DFT results

WRh4Al3 (I4/mmm); HSE (remark: doubtful: it includes the strain energy of another functional's geometry); energy of formation: -0.84 eV/atom
L12 TiAl3 (Pm-3m), -3% uniaxial strain along [110]; GGA-PBEsol; lowest optical phonon at the zone centre (negative if imaginary): 261.5 cm⁻¹
VPdS2 (P-6m2); OFR2; volume: 15.6 Å³/atom
ZrMoS2Te2 (P3m1); SCAN (remark: doubtful: it includes the strain energy of another functional's geometry); energy of formation: -0.82 eV/atom
C9H9ClN2O2 (P-1); rVV10; volume: 9.6 Å³/atom; vs observed: volume = 10.20 Å³/atom (298 K, diffraction)
Ag3AsO4 (P-43n), pressurized to 6 GPa; r²SCAN; calculated band gap: 0.00 eV; vs observed: Ag3AsO4 (P-43n) at ambient pressure: band gap = 1.6 eV (powder)
Ca2Al2S2Se3 (P-3m1); HSE06+D3(BJ) (remark: doubtful: it includes the strain energy of another functional's geometry); energy of formation: -1.64 eV/atom
Sr2MnWO6 (P21/c), biaxially strained by +0.8% in the (100) plane; PBEsol0 (remark: not the ground state); calculated band gap: 3.29 eV
Ag2CuSiSe4 (I-42m); r²SCAN; density: 5.543 g/cm³; mean distance to the nearest neighbour: 2.393 Å; lattice constant a: 5.524 Å; lattice constant c: 12.24 Å; mean distance from the Cu site to its 4 nearest neighbours: 2.415 Å
Ca3Au2Zn2Sb4 (P-3m1), biaxially strained by -1.2% in the (0001) plane; HSE; density of states within about 0.4 eV of the Fermi level: 0.103 states/eV per atom
Re13Fe3 (Amm2); r²SCAN (remark: doubtful: it includes the strain energy of another functional's geometry); energy of formation: 0.14 eV/atom
VMnPt4Al2 (P4mm), +0.75% [100]/[001] shear strain; PET-OMat-S (machine-learned potential); energy relative to the unstrained cell: 0.214 meV/atom; shear stress: 0.600 GPa
MgGeO2 (Cm); r2SCAN+rVV10 (remark: doubtful); mean electron mass: 0.60 m_e
CH6N3O4Re (P-1); DD-RSH-CAM+SOC; calculated band gap: 6.90 eV
TiWNi2Si2 (P21/m), at 10 GPa; r²SCAN; density of states within about 0.4 eV of the Fermi level: 0.570 states/eV per atom
KCdCO3F (P-6m2); r²SCAN; volume: 14.0 Å³/atom; vs observed: volume = 14.44 Å³/atom (293 K, diffraction)